Simulation summary

Q: What does PBEsol give for C substituting for N (next to 2 In and 4 Sc) in YSc2InN4 (P4/mmm) (1 in 16)?
A: The lattice parameter a is 4.645 angstrom, the lattice parameter c is 4.629 angstrom, the average of the 6 shortest interatomic distances from the doping site is 2.318 angstrom and the relative change in volume per atom is 0.567 %.

Task: estimate the SevenNet-l3i5 (machine-learned potential) result for the (11-20) surface of SnGe3 (R3m) (8.3 Å film, hydrogen-capped).
Answer: surface energy referenced to the bulk and molecular H₂ 0.525 J m⁻²

Q: What does r2SCAN give for orthorhombic CdZnNa₄S₄ (I222)?
A: The volume per atom is 22.3 Å^3/atom.

Q: What does MACE-MPA-0 (machine-learned potential) give for orthorhombic CdZn₃SSeTe₂ (Pmm2)?
A: The B0 is 48 GPa.

Task: estimate the PET-OMat-S+D3(BJ) (machine-learned potential) result for monoclinic Sn₃S₅Se (Cm).
Answer: volume per atom 23.4 Å^3/atom

Q: What does PBEsol give for a neutral v_Li center in ferroelectric NbLiO₃ (R3c) (40 atoms per supercell, pure elements as reference)?
A: The E_f is 5.20 eV.

Q: What does r2SCAN give for a two-dimensional structure of MoW₂S₅Se (remark: doubtful)?
A: The valence band maximum below the vacuum level is 6.01 eV.

Task: estimate the PBE result for L10 FeNi.
Answer: density of states within about 0.2 eV of the Fermi energy 0.636 states/eV per atom, mean Fermi speed 4.658 10⁵ m/s, degree of spin polarisation around EF -45.52 % and max. atomic spin moment ms 2.630 μ_B
When FeNi (alloy, Fm-3m) is measured, the ordered moment is 2.6 μB (for Fe, neutron diffuse scattering).

Q: What does PBEsol give for the (11-20) surface of Sn2GeSeTe2 (P3m1) (8.5 Å film)?
A: The electron affinity χ is 4.09 eV.

Task: estimate the PBE result for a (010) slab of orthorhombic MoHfP₂ (Imm2) (film 6.8 angstroms in thickness).
Answer: D(EF) 0.774 states/eV per atom

Q: What does HSE06 give for a two-dimensional structure of Bi₂SbAsS₃Te₃ (remark: doubtful)?
A: The electron affinity χ is 5.14 eV.

Task: estimate the PBE result for orthorhombic AlIn₂Sc₂N₅ (Imm2).
Answer: calculated VBM–CBM gap 1.39 eV

Q: What does PBEsol give for a (101̄0) slab of D019 Co₃Nb (film 9.0 angstroms in thickness)?
A: The density of states within about 0.2 eV of the Fermi energy is 1.497 states/eV per atom.

Q: What does HSE06@PBE give for a two-dimensional structure of tetragonal BiSrS₂F (P4/nmm) (2L)?
A: The calculated VBM–CBM gap is 1.05 eV.
As measured, BiSrS2F (P4/nmm) has an optical gap of 1.07 eV (at an unstated temperature, by optical absorption, on a powder).

Task: estimate the PBE result for a (101̄0) slab of hcp Hf (P6₃/mmc) (film 11.0 angstroms in thickness).
Answer: density of states within about 0.2 eV of the Fermi energy 1.261 states/eV per atom

Q: What does PBE give for rhombohedral Zn₃Cd₂S₅ (R3m)?
A: The lattice parameter a is 3.973 angstrom and the lattice parameter c is 49.26 angstrom.

Q: What does HSE06 give for a (110) film of HfVO4 (about 7 Å thick ({100} on the underlying tetragonal axes), with Se for the outermost O) (remark: doubtful)?
A: The net magnetization is 0.24 μB/atom.

Task: estimate the HSE06@PBE result for a (010) slab of monoclinic GaInPAs (Pm) (film 14.2 angstroms in thickness).
Answer: calculated Eg^dir 1.601 eV

Q: What does SevenNet-l3i5+D3(BJ) (machine-learned potential) give for chalcopyrite MgSiAs₂?
A: The volume per atom is 23.1 Å^3/atom.

Q: What does r2SCAN give for tetragonal SnS₂ (I4₁/amd)?
A: The calculated widest band gap in the vicinity of the Fermi level is 1.535 eV and the calculated energy of the lowest unoccupied state relative to the highest occupied state is 1.535 eV.
Experimentally, SnS2 (P-3m1) has a band gap of 2.34 eV (indirect absorption edge at 5-300 K).

Task: estimate the r2SCAN result for orthorhombic GeSc₂SeTe₃ (Imm2).
Answer: volume per atom 28.0 Å^3/atom

Q: What does rSCAN give for the (10-10) surface of wurtzite AlN (P63mc) (16.2 Å film)?
A: The electron affinity χ is 2.67 eV.
In the lab, AlN (P63mc) shows an electron affinity of 1.9 eV.

Task: estimate the rev-vdW-DF2 result for monoclinic MoZrSeTe₃ (Pm).
Answer: density of states within about 0.4 eV of the Fermi energy 0.429 states/eV per atom

Task: estimate the PBEsol result for the (11-20) surface of NiAgIn3 (P3m1) (9.3 Å film) (remark: doubtful: it includes the strain energy of another functional's geometry).
Answer: surface energy σ 0.82 J m⁻²

Task: estimate the PBE+D3(BJ) result for a two-dimensional structure of monoclinic GaLiCl₄ (C2/m) (1L).
Answer: nearest-neighbor distance averaged over all atoms 2.385 angstrom, thickness between the outermost atoms 2.801 angstrom, lattice parameter a 3.557 angstrom and unit cell dimension b 6.128 angstrom

Task: estimate the LDA result for a (010) slab of orthorhombic Ga (Cmce) (film 19.1 angstroms in thickness).
Answer: E_vac − EF 4.75 eV
Measurements on Ga (Cmce) find a work function of 4.2 eV.

Q: What does PBE0@PBE give for monoclinic Al₂Ga₄As₃NP₂ (C2)?
A: The calculated VBM–CBM gap is 1.78 eV.

Q: What does PBEsol+D3(BJ) give for a Si_Sb center (site 3 of 4) in a sheet of Sb₆SSe₄Te₄ (doped with 5.56% silicon) (remark: doubtful: the run may have ended in a false, metastable or unconverged electronic or spin state)?
A: The total spin magnetic moment of the cell is 0.329 μ_B and the max. atomic spin moment ms is 0.043 μ_B.

Task: estimate the HSE06@PBE result for a two-dimensional structure of rhombohedral BiSbSe₂Te (R3m) (1L).
Answer: calculated Eg^dir 1.806 eV
When bulk BiSbSe2Te (alloy, R-3m) is measured, the band gap is 0.16 eV (300 K, onset of infrared transmittance).

Q: What does PBE+D3 give for monoclinic AlIn₅N₂Sb₄ (Pm)?
A: The density of states within about 0.4 eV of the Fermi energy is 0.189 states/eV per atom.

Q: What does PET-OMat-S (machine-learned potential) give for a (010) slab of orthorhombic FeSb₂ (Pnnm) (film 16.3 angstroms in thickness)?
A: The surface energy σ is 0.88 J m⁻².

Task: estimate the BLYP result for the (010) surface of TiGeO4 (Cmmm) (9.8 Å film).
Answer: electron affinity χ 6.45 eV